{"compound": "Hg2TeSe", "space_group": "P-4m2", "method": "GGA-PBE", "mean atomic volume [Å³ per atom]": 34.2}
{"compound": "NiCuAl", "space_group": "P3m1", "system": "neutral Cu-on-Ni antisite (Cu_Ni), simulation box of 27 atoms", "method": "GGA-PBEsol", "average outward movement of the atoms coordinating the defect site [Å]": 0.014, "largest host-atom relaxation distance [Å]": 0.032}
{"compound": "rock-salt CsH", "space_group": "Fm-3m", "method": "optB88-vdW", "mean atomic volume [Å³ per atom]": 31.9, "experimental value": "volume 32.40 Å³/atom (diffraction)"}
{"compound": "InGaSc2O6", "space_group": "Cm", "method": "GGA-PBE", "electron effective mass m* [m_e]": 0.38}